DFT results

crystal, symmetry, case, method, remark, result, expt.
Ti3VSi4, Pmmm, -, PW91, -, density of states within about 0.2 eV of the Fermi level 0.626 states/eV per atom, -
EuMnSb2, I4/mmm, -, PW91, not the ground state; doubtful, density of states within about 0.2 eV of the Fermi level 1.007 states/eV per atom; spin polarisation near the Fermi level 29.28 %, -
YZr2, R-3m, -, PBEsol, -, density of states within about 0.2 eV of the Fermi level 1.364 states/eV per atom; mean Fermi velocity 2.783 10⁵ m/s, -
Sn2Ag5Pd, Pmm2, "+3% biaxial strain in the (100) plane, other dimensions held", PBE, doubtful, density of states within about 0.2 eV of the Fermi level 0.291 states/eV per atom; energy relative to the unstrained cell 17.62 meV/atom, -
AgRbF3, I4/mcm, -, optB88-vdW, -, density of states within about 0.2 eV of the Fermi level 0.229 states/eV per atom, -
Hf2Ta3C5, R-3m, -1% biaxial strain in the (0001) plane, LDA, -, density of states within about 0.2 eV of the Fermi level 0.261 states/eV per atom, -
B2NAs, C2/m, -1% biaxial strain in the (001) plane, rVV10, -, "density of states within about 0.2 eV of the Fermi level 0.135 states/eV per atom; energy relative to the unstrained cell 2.138 meV/atom; mean in-plane stress, positive in tension -2.727 GPa", -
FeMgO3, R-3, +2% biaxial strain in the (0001) plane, PBEsol, "doubtful: the average over energy may be far from the value at the Fermi level itself, and can even change the other way", density of states within about 0.2 eV of the Fermi level 0.589 states/eV per atom, -
NbFeS4, P-6m2, no spin, PBE, -, density of states within about 0.2 eV of the Fermi level 0.897 states/eV per atom, -
AlV2Y2Sb, Amm2, -, PBEsol, not the ground state, density of states within about 0.2 eV of the Fermi level 1.075 states/eV per atom; spin polarisation near the Fermi level -1.92 %; largest spin moment on one atom 1.163 μB, -
orthorhombic NiGe, Pnma, -, PBE, -, density of states within about 0.2 eV of the Fermi level 0.326 states/eV per atom, -
AlCuRbN2, P-4m2, "+1.5% biaxial strain in the (001) plane, other dimensions held", PW91, -, density of states within about 0.2 eV of the Fermi level 0.595 states/eV per atom, -
FeNi3, R-3m, -, PBEsol, -, density of states within about 0.2 eV of the Fermi level 1.207 states/eV per atom; mean Fermi velocity 2.713 10⁵ m/s; spin polarisation near the Fermi level -65.10 %; largest spin moment on one atom 2.434 μB, "FeNi3 (Cu3Au type, Pm-3m): ordered moment = 2.97 μB (for Fe, ordered, neutron diffraction)"
NbScSi2, Amm2, -, PBEsol, -, density of states within about 0.2 eV of the Fermi level 0.708 states/eV per atom; mean Fermi velocity 3.255 10⁵ m/s, -
AlInGe, P63/mmc, at 8 GPa, r2SCAN, doubtful, density of states within about 0.2 eV of the Fermi level 0.446 states/eV per atom, -
L12-ordered Fe3Pt, -, -, WC, -, density of states within about 0.2 eV of the Fermi level 1.148 states/eV per atom; mean Fermi velocity 3.083 10⁵ m/s; spin polarisation near the Fermi level -54.54 %; largest spin moment on one atom 2.736 μB, ordered moment = 2.7 μB (for Fe)
Cu2Mn2AsP, P4mm, -, PBEsol, not the ground state, density of states within about 0.2 eV of the Fermi level 0.704 states/eV per atom; spin polarisation near the Fermi level -18.82 %; largest spin moment on one atom 2.231 μB, -
GePb4C, P3m1, -, LAK, -, density of states within about 0.2 eV of the Fermi level 0.347 states/eV per atom, -
hexagonal WC, P-6m2, on the lattice of WN, r2SCAN, -, density of states within about 0.2 eV of the Fermi level 0.139 states/eV per atom, -
Ru2NiAl3, Cmmm, +1.5% biaxial strain in the (001) plane, r2SCAN, "doubtful: the average over energy may be far from the value at the Fermi level itself, and can even change the other way", density of states within about 0.2 eV of the Fermi level 0.253 states/eV per atom, -
SrAg4AsSb, R3m, -, PBEsol, -, density of states within about 0.2 eV of the Fermi level 0.152 states/eV per atom, -
SnPbSe3, -, "sheet, -1.2% uniaxial strain in its plane, at right angles to a shortest lattice vector", rev-vdW-DF2, -, "density of states within about 0.2 eV of the Fermi level 0.364 states/eV per atom; energy relative to the unstrained cell 0.723 meV/atom; uniaxial stress, positive in tension -0.615 N/m", -
Al6CuCo, P-6m2, -, PBEsol, -, density of states within about 0.2 eV of the Fermi level 0.370 states/eV per atom, -
AlP3N4, Imm2, -, PBE+D3(BJ), -, density of states within about 0.2 eV of the Fermi level 0.165 states/eV per atom, -
Ag2NiMn, P4/mmm, -, r²SCAN+rVV10, -, density of states within about 0.2 eV of the Fermi level 0.453 states/eV per atom; mean Fermi velocity 4.525 10⁵ m/s; spin polarisation near the Fermi level -36.34 %; largest spin moment on one atom 4.032 μB, -
AlCuAgPt, Pmmm, -, r2SCAN, -, density of states within about 0.2 eV of the Fermi level 0.356 states/eV per atom; mean Fermi velocity 7.478 10⁵ m/s, -
MoTiC2, P4/mmm, -, PBEsol, -, density of states within about 0.2 eV of the Fermi level 0.405 states/eV per atom; mean Fermi velocity 6.275 10⁵ m/s; shear modulus (Hill average) 220.8 GPa; Young's modulus (Hill average) 538.3 GPa; elastic constant C11 598.3 GPa; elastic constant C12 227.7 GPa, -
InAl2Ni, P2/m, -1.2% biaxial strain in the (001) plane, PBE, doubtful, density of states within about 0.2 eV of the Fermi level 0.289 states/eV per atom; energy relative to the unstrained cell 1.647 meV/atom, -
T′-CuLa2O4, I4/mmm, -, PBE, doubtful, density of states within about 0.2 eV of the Fermi level 0.131 states/eV per atom, -
HfTaSi2, P21/m, on the lattice of ZrHfSi2, PBE+rVV10L, -, density of states within about 0.2 eV of the Fermi level 0.465 states/eV per atom, -
Al2Ni2CoTi, P3m1, -, WC, -, density of states within about 0.2 eV of the Fermi level 0.778 states/eV per atom, -
SnGe9, Imm2, -0.8% uniaxial strain along [001], PBEsol, -, "density of states within about 0.2 eV of the Fermi level 0.030 states/eV per atom; energy relative to the unstrained cell 0.431 meV/atom; uniaxial stress, positive in tension -0.641 GPa", -